## LuFeGa5 [P4/mmm]
PET-OMat-S (machine-learned potential) results
energy of formation: -0.37 eV/atom

## UNi$_{2}$P$_{2}$ [P4/nmm, #129]
PBEsol results
remark: doubtful
net moment: 0.40 μB/atom

## Nb$_{2}$W$_{2}$CN$_{2}$ [Imm2, #44]
SevenNet-0 (machine-learned potential) results
bulk modulus: 301 GPa

## Y$_{2}$NiZn [P4/mmm, #123]
r2SCAN results
elastic constant C13: 51.00 GPa
elastic constant C33: 116.3 GPa
elastic constant C44: 32.69 GPa
Poisson's ratio (Hill average): 0.293
longitudinal speed of sound in a polycrystal: 4.537 km/s
transverse speed of sound in a polycrystal: 2.456 km/s

## Ba$_{3}$Sc$_{4}$O$_{9}$ [R$\bar{3}$, #148], -3% (0001) biaxial strain, out-of-plane dimension fixed
r2SCAN results
calculated band gap: 4.03 eV

## PbMgF$_{4}$ [Cmcm, #63]
PET-MAD-S 1.6 (machine-learned potential) results
volume: 13.6 Å³/atom

## NbCrPt$_{14}$ [P$\bar{1}$, #2]
HSE06 results
density of states within about 0.4 eV of the Fermi level: 0.670 states/eV per atom
spin polarisation near the Fermi level: 14.23 %
largest spin moment on one atom: 3.302 μB

## Fe$_{4}$IrPd$_{3}$ [P4/mmm, #123]
HISS results
net moment: 1.93 μB/atom

## PtAgCuAl$_{5}$ [P3m1, #156]
HSE06 results
remark: doubtful: it includes the strain energy of another functional's geometry
energy of formation: -0.36 eV/atom

## Mo$_{3}$Se$_{4}$ [R$\bar{3}$m, #166]
PBEsol+SOC results
remark: not the ground state; doubtful: a missing or small moment may come from starting with too little spin, or none
density of states within about 0.2 eV of the Fermi level: 1.415 states/eV per atom
largest spin moment on one atom: 0.768 μB
largest orbital moment on one atom, in size: 0.058 μB

## fluorite-type AuIn$_{2}$, sheared by +3.6% between the [001] and [110] axes
LDA results
remark: doubtful: the k-mesh, or the interpolation on it, may be too coarse
density of states within about 0.2 eV of the Fermi level: 0.348 states/eV per atom
mean Fermi velocity: 11.35 10⁵ m/s

## Be$_{2}$Zn$_{2}$S$_{3}$Se [P3m1, #156]
PET-MAD-S 1.6 (machine-learned potential) results
energy of formation: -1.01 eV/atom

## Nb$_{2}$Re$_{2}$Se$_{5}$Te$_{3}$ [P3m1, #156]
GAM results
remark: doubtful: it includes the strain energy of another functional's geometry
energy of formation: 0.04 eV/atom

## LiMgAsO$_{4}$ [I$\bar{4}$, #82]
HSE06 results
volume: 13.2 Å³/atom

## Fe$_{9}$Al$_{3}$O$_{2}$ [P$\bar{3}$m1, #164]
PET-OMat-S (machine-learned potential) results
shear modulus (Hill average): 20.09 GPa
Young's modulus (Hill average): 54.43 GPa
elastic constant C11: 94.24 GPa
elastic constant C12: 51.35 GPa
elastic constant C13: 43.43 GPa
elastic constant C33: 96.64 GPa

## ZrFeSi [P4/nmm, #129]
HSE06 results
density of states within about 0.2 eV of the Fermi level: 0.296 states/eV per atom
shear modulus (Hill average): 98.67 GPa
Young's modulus (Hill average): 243.0 GPa
elastic constant C11: 303.5 GPa
elastic constant C12: 101.7 GPa
elastic constant C13: 78.67 GPa

## AuAg [P4/nmm, #129]
PBEsol results
energy of formation: -0.01 eV/atom
expt.: Ag0.5Au0.5 (alloy, Fm-3m): formation enthalpy = -0.95 kcal/mol (solid solution)

## YWF$_{6}$ [Fm$\bar{3}$m, #225], (001) plane strained biaxially by -0.5%
SCAN+rVV10 results
density of states within about 0.2 eV of the Fermi level: 1.692 states/eV per atom

## ZnAl$_{2}$SnN$_{4}$ [Pm, #6], (001) plane strained biaxially by +2%
GW (G₀W₀@PBE) results
calculated smallest direct gap: 1.752 eV

## Mo$_{3}$Rh [Pm$\bar{3}$n, #223], (110) plane strained biaxially by +1.5%
r2SCAN results
density of states within about 0.2 eV of the Fermi level: 1.265 states/eV per atom
energy relative to the unstrained cell: 8.435 meV/atom
mean in-plane stress, positive in tension: 5.903 GPa

## C15 ZrCo$_{2}$ [Fd$\bar{3}$m, #227], (001) plane strained biaxially by +1%
r2SCAN-L results
volume: 13.6 Å³/atom
expt.: unstrained ZrCo2 (Fd-3m): volume = 13.89 Å³/atom (diffraction)

## FePbTeO6 [P-31c]
HSE06 results
largest spin moment on one atom: 1.943 μB

## CrCo$_{3}$ [I4/mmm, #139]
MEAM (force field) results
remark: without LO-TO splitting
top optical phonon: 226 cm-1

## Ni3In2Bi [P6/mmm]
HSE06 results
calculated band gap: 0.00 eV